- BaCuS3Sc (Cmcm, #63), mobile holes (h⁺): r²SCAN+SOC (remark: The undoped crystal's own electrons and holes change the coefficient by 10 μV/K or more up to 10¹⁸ per cm³ at 900 K, and the second set's often at heavier doping and lower temperature too. Those values hang on the gap, and on giving electrons and holes the same relaxation time. r2SCAN usually makes a gap too narrow. HSE06 gives these bands a gap of 1.76 eV) Seebeck coefficient at 300 K and a carrier concentration of 1e+18 cm⁻³ 488 μV K⁻¹, Seebeck coefficient at 300 K and a carrier concentration of 1e+19 cm⁻³ 294 μV K⁻¹, Seebeck coefficient at 300 K and a carrier concentration of 1e+20 cm⁻³ 131 μV K⁻¹, Seebeck coefficient at 300 K and a carrier concentration of 1e+21 cm⁻³ 55 μV K⁻¹
- O5Tb2Ti (Pnma, #62), at 300 kelvin: r²SCAN lattice thermal conductivity κ_L of an individual 100 nm crystallite along the a axis 3.1 W m-1 K-1, κ_L ∥ b (within one 100 nm grain) 6.3 W m-1 K-1, single-grain lattice thermal conductivity κ_l (c axis, 100 nm grain) 3.3 W m-1 K-1
- Pu3Pb (Pm-3m): r²SCAN mean atomic volume 27.9 Å^3/atom; vs experimental value: volume 26.57 Å³/atom (diffraction)
- BiO11Sr2V3 (P-1, #2), CB electrons: r²SCAN+SOC (remark: The electrons are so heavy that they may hop rather than move in bands, which the calculation assumes) Seebeck coefficient at 300 K and a carrier concentration of 1e+18 cm⁻³ -724 μV K⁻¹, Seebeck coefficient at 300 K and a carrier concentration of 1e+19 cm⁻³ -526 μV K⁻¹, Seebeck coefficient at 300 K and a carrier concentration of 1e+20 cm⁻³ -328 μV K⁻¹, Seebeck coefficient at 300 K and a carrier concentration of 1e+21 cm⁻³ -132 μV K⁻¹
- Ba2MgP2 (Cmc21), electrons: HSE06+SOC maximum S²σ/τ at 300 K for abs(S) ≥ 100 μV/K 3.6 ×10¹⁰ W/(m K² s), maximum S²σ/τ at 600 K for abs(S) ≥ 100 μV/K 11 ×10¹⁰ W/(m K² s), maximum S²σ/τ at 900 K for abs(S) ≥ 100 μV/K 31 ×10¹⁰ W/(m K² s)
- ordered GeTe0.75Se0.25 (R3m, #160), mobile holes (h⁺): HSE06+SOC (S²σ/τ)_max at T = 300 K 20 ×10¹⁰ W/(m K² s), (S²σ/τ)_max at T = 600 K 54 ×10¹⁰ W/(m K² s), (S²σ/τ)_max at T = 900 K 86 ×10¹⁰ W/(m K² s)
- Cu2AlBS4 (I-4), holes: HSE06+SOC Seebeck coefficient at 300 K and a carrier concentration of 1e+18 cm⁻³ 586 μV K⁻¹, Seebeck coefficient at 300 K and a carrier concentration of 1e+19 cm⁻³ 391 μV K⁻¹, Seebeck coefficient at 300 K and a carrier concentration of 1e+20 cm⁻³ 222 μV K⁻¹, Seebeck coefficient at 300 K and a carrier concentration of 1e+21 cm⁻³ 111 μV K⁻¹
- CaCu2S4Si (I-42m, #121): r²SCAN elastic constant C11 113 GPa, elastic constant C12 72.3 GPa, elastic constant C13 62.1 GPa, elastic constant C33 58.4 GPa, elastic constant C44 29.6 GPa, elastic constant C66 10.8 GPa
- BiInPt2Ti2 (I-42d, #122), at 300 kelvin: r²SCAN frequency ω at which the normalized cumulative κ_L of 100 nm grains reaches 50% 54 1/cm, frequency ω at which the normalized cumulative κ_L of 100 nm grains reaches 90% 108 1/cm
- ordered Sr0.2Ca0.8Te (I4/mmm, #139), at 600 kelvin: r²SCAN+rVV10 frequency ω at which the normalized cumulative κ_L of 100 nm grains reaches 50% 61 1/cm, frequency ω at which the normalized cumulative κ_L of 100 nm grains reaches 90% 100 1/cm
- Ga2O5Zn2 (R3m, #160), mobile holes (h⁺): r²SCAN+SOC Seebeck coefficient at 900 K and a carrier concentration of 1e+18 cm⁻³ 816 μV K⁻¹, Seebeck coefficient at 900 K and a carrier concentration of 1e+19 cm⁻³ 617 μV K⁻¹, Seebeck coefficient at 900 K and a carrier concentration of 1e+20 cm⁻³ 419 μV K⁻¹, Seebeck coefficient at 900 K and a carrier concentration of 1e+21 cm⁻³ 222 μV K⁻¹
- K3P11 (Pbcn, #60): r²SCAN+rVV10 1D u_rms(K) at 0 K 0.070 Å, 1D u_rms(P) at 0 K 0.060 Å
- Ag6TaVS8 (P-4m2): r²SCAN+rVV10 highest lattice vibrational frequency 407 1/cm, highest Γ-point LO phonon wavenumber 406 1/cm, first moment of the normalized phonon density of states 191 1/cm, Θ_D from the first moment of the phonon DOS 367 K, maximum phonon gap 61 1/cm, zero-point energy 35.6 meV atom⁻¹
- NiGa(BO3)2 (P-1), at 600 K: r²SCAN+U lattice thermal conductivity along the a axis 7.9 W m-1 K-1, b-axis lattice thermal conductivity 6.7 W m-1 K-1, κ_lat (c axis) 6.2 W m-1 K-1
- CdO4S (Cmcm, #63): r²SCAN implicit (volume expansion) part of the temperature derivative of the energy gap at 300 K -0.12 meV/K, band gap shift due to zero-point lattice expansion -36 meV, thermal expansion (TE) correction to the static-lattice bandgap at 300 K -58 meV
- BaO3Se (P21/m, #11), mobile holes (h⁺): r²SCAN+SOC Seebeck coefficient at 600 K and a carrier concentration of 1e+18 cm⁻³ 735 μV K⁻¹, Seebeck coefficient at 600 K and a carrier concentration of 1e+19 cm⁻³ 536 μV K⁻¹, Seebeck coefficient at 600 K and a carrier concentration of 1e+20 cm⁻³ 339 μV K⁻¹, Seebeck coefficient at 600 K and a carrier concentration of 1e+21 cm⁻³ 152 μV K⁻¹